α-HgS | r²SCAN+D3(BJ) | lattice constant a: 4.181 Å | lattice parameter c: 9.556 Å; vs observed: a = 4.172 Å (α (cinnabar), X-ray diffraction)
MgZrRhAl (space group F-43m), Si substituting for Al, 1 in 8 | r2SCAN | lattice constant a: 6.423 Å | avg. dopant–NN distance (8 neighbors): 2.757 Å | atomic volume change ΔΩ/Ω0: -0.329 %
Ge8S3Se3Te2 (space group Cm, #8), aluminum substituting for germanium (site 2 of 6), on 1 of 16 sublattice sites | r²SCAN+rVV10 | lattice constant a: 9.188 Å | cell parameter along the b axis: 7.641 Å | lattice parameter c: 10.88 Å | avg. dopant–NN distance (3 neighbors): 2.586 Å | atomic volume change ΔΩ/Ω0: -0.797 %
Mg3Cd2Zn3Se8 (space group Pm), P substituting for Se (site 7 of 8), 1 in 16 | r2SCAN | lattice constant a: 7.177 Å | cell parameter along the b axis: 4.128 Å | lattice parameter c: 13.92 Å | avg. dopant–NN distance (4 neighbors): 2.523 Å | atomic volume change ΔΩ/Ω0: -0.505 %
B2 AlIr (space group Pm-3m, #221), gold substituting for aluminum, on 1 of 16 sublattice sites | r2SCAN | lattice constant a: 3.007 Å | avg. dopant–NN distance (8 neighbors): 2.694 Å | atomic volume change ΔΩ/Ω0: 1.364 %
fergusonite NbLaO4, arsenic substituting for niobium, on 1 of 4 sublattice sites | HSE06 (remark: doubtful: the cell's symmetry or starting geometry may have kept it from a lower structure) | lattice constant a: 7.568 Å | cell parameter along the b axis: 11.69 Å | lattice parameter c: 5.351 Å | atomic volume change ΔΩ/Ω0: 0.096 %
magnesium lead tin sulfide MgPbSnS3 (space group P3m1, #156) | r2SCAN | lattice constant a: 3.995 Å | lattice parameter c: 9.994 Å
ZrGe2N4 (space group R3m, #160), gallium substituting for germanium (3-fold site), on 1 of 8 sublattice sites | r2SCAN | lattice constant a: 6.054 Å | lattice parameter c: 15.10 Å | avg. dopant–NN distance (3 neighbors): 1.941 Å | atomic volume change ΔΩ/Ω0: 0.178 %
Zr5Ge3 (space group Fmmm), Sb substituting for Ge (9-fold site), 1 in 12 | r2SCAN | lattice constant a: 10.07 Å | cell parameter along the b axis: 10.09 Å | lattice parameter c: 12.61 Å | avg. dopant–NN distance (9 neighbors): 2.872 Å | atomic volume change ΔΩ/Ω0: 1.274 %
Si5C (space group Cm, #8) | r2SCAN | lattice constant a: 11.76 Å | cell parameter along the b axis: 3.582 Å | lattice parameter c: 10.23 Å | interaxial angle β in the conventional cell: 114.5 °
lutetium iron copper oxide LuFe4Cu3O12 (space group Im-3, #204) | r2SCAN (remark: doubtful) | lattice constant a: 7.266 Å; vs observed: a = 7.303 Å (300 K, diffraction)
indium gallium aluminum antimonide In2GaAlSb4 (space group P-4m2, #115) | r2SCAN | lattice constant a: 4.492 Å | lattice parameter c: 12.72 Å
intermetallic Mg4IrPtAl2 (space group P-6m2, #187), silver substituting for platinum, on 1 of 4 sublattice sites | r2SCAN | lattice constant a: 4.352 Å | lattice parameter c: 8.657 Å | avg. dopant–NN distance (11 neighbors): 2.846 Å | atomic volume change ΔΩ/Ω0: 1.107 %
L12 Fe3Ge, zirconium substituting for iron, doped with 8.33% zirconium | PBEsol | lattice constant a: 3.652 Å | avg. dopant–NN distance (12 neighbors): 2.667 Å | atomic volume change ΔΩ/Ω0: 5.845 %
alpha′-Ga2S3 (space group Cc, #9), arsenic substituting for sulfur (site 1 of 3), on 1 of 24 sublattice sites | HSE06 | lattice constant a: 11.31 Å | cell parameter along the b axis: 6.555 Å | lattice parameter c: 7.122 Å | avg. dopant–NN distance (3 neighbors): 2.438 Å | atomic volume change ΔΩ/Ω0: 1.120 %
MnP-type WP (space group Pnma), B substituting for P, 1 in 16 | r2SCAN | lattice constant a: 5.687 Å | cell parameter along the b axis: 3.257 Å | lattice parameter c: 6.207 Å | avg. dopant–NN distance (8 neighbors): 2.512 Å | atomic volume change ΔΩ/Ω0: -1.143 %
calcium yttrium selenide CaYSe2 (space group P4/mmm, #123), sulfur substituting for selenium (next to 4 Ca and 2 Y), doped with 5% sulfur | r2SCAN | lattice constant a: 4.107 Å | lattice parameter c: 5.814 Å | avg. dopant–NN distance (6 neighbors): 2.841 Å | atomic volume change ΔΩ/Ω0: -0.594 %
YSnSe2O (space group Cmme), Gd substituting for Y, 1 in 6 | rVV10 | lattice constant a: 5.535 Å | cell parameter along the b axis: 5.575 Å | lattice parameter c: 15.15 Å | avg. dopant–NN distance (4 neighbors): 2.303 Å | atomic volume change ΔΩ/Ω0: 0.201 %
Ga4N3P (space group Pmn21, #31) | r2SCAN | lattice constant a: 6.695 Å | cell parameter along the b axis: 5.790 Å | lattice parameter c: 5.471 Å
Hf3S5Te (space group P31m) | r²SCAN+D3(BJ) | lattice constant a: 6.380 Å | lattice parameter c: 6.234 Å
sodium rhodium selenide NaRhSe2 (space group R-3m, #166) | r2SCAN | lattice constant a: 3.778 Å | lattice parameter c: 19.70 Å
silver copper oxide Ag2Cu2O3 (space group Fddd, #70), nitrogen substituting for oxygen (next to 4 Cu), on 1 of 12 sublattice sites | PBEsol | lattice constant a: 8.295 Å | cell parameter along the b axis: 8.300 Å | lattice parameter c: 10.54 Å | avg. dopant–NN distance (4 neighbors): 1.937 Å | atomic volume change ΔΩ/Ω0: -0.406 %
beryllium copper iodide BeCu2I4 (space group I-42m, #121) | HSE06 | lattice constant a: 6.145 Å | lattice parameter c: 11.32 Å | density ρ: 4.999 g/cc | avg. NN distance rNN: 2.481 Å | separation of the closest pair of atoms: 2.417 Å
lanthanum palladium manganese germanide LaPdMnGe2 (space group I-4m2, #119) | PBEsol | lattice constant a: 4.239 Å | lattice parameter c: 10.40 Å | density ρ: 7.917 g/cc | avg. NN distance rNN: 2.654 Å | separation of the closest pair of atoms: 2.504 Å
Pd6InSb (space group P-6m2), Zn substituting for In, 1 in 6 | r2SCAN | lattice constant a: 5.667 Å | lattice parameter c: 4.585 Å | avg. dopant–NN distance (12 neighbors): 2.791 Å | atomic volume change ΔΩ/Ω0: -0.698 %
HfTaSeTe3 (space group Pm) | r²SCAN+rVV10 | lattice constant a: 6.533 Å | cell parameter along the b axis: 3.764 Å | lattice parameter c: 6.720 Å | density ρ: 8.254 g/cc | avg. NN distance rNN: 2.719 Å | average nearest-neighbor distance around Te (CN = 3): 2.832 Å
PbSnO3 (space group R-3), Bi substituting for Sn, 1 in 8 | r2SCAN | lattice constant a: 5.481 Å | lattice parameter c: 20.15 Å | avg. dopant–NN distance (6 neighbors): 2.225 Å | atomic volume change ΔΩ/Ω0: 0.436 %
4H-SnS2, iodine substituting for sulfur (site 2 of 2), on 1 of 16 sublattice sites | r²SCAN+D3(BJ) | lattice constant a: 3.692 Å | lattice parameter c: 12.25 Å | avg. dopant–NN distance (3 neighbors): 3.007 Å | atomic volume change ΔΩ/Ω0: 4.648 %
ordered Mg0.375Cd0.625Se (space group Pm, #6), arsenic substituting for selenium (site 6 of 6), on 1 of 16 sublattice sites | r2SCAN | lattice constant a: 7.008 Å | cell parameter along the b axis: 8.652 Å | lattice parameter c: 7.368 Å | avg. dopant–NN distance (4 neighbors): 2.625 Å | atomic volume change ΔΩ/Ω0: 0.223 %
intermetallic Mg3PtPd, film with its surfaces parallel to the (001) planes, ~9 Å thick ({110} of the parent tetragonal lattice) | PBEsol | lattice constant a: 4.563 Å | cell parameter along the b axis: 15.89 Å | avg. NN distance rNN: 2.645 Å | out-of-plane distance between the outermost atoms: 7.190 Å
cadmium titanium oxide CdTiO3 (space group Pmc21, #26), zinc substituting for cadmium (site 1 of 2), on 1 of 8 sublattice sites | r2SCAN | lattice constant a: 7.602 Å | cell parameter along the b axis: 5.303 Å | lattice parameter c: 5.402 Å | avg. dopant–NN distance (8 neighbors): 2.414 Å | atomic volume change ΔΩ/Ω0: -1.194 %
AlGaB2As4 (space group Amm2, #38) | r2SCAN | lattice constant a: 3.662 Å | cell parameter along the b axis: 7.314 Å | lattice parameter c: 10.78 Å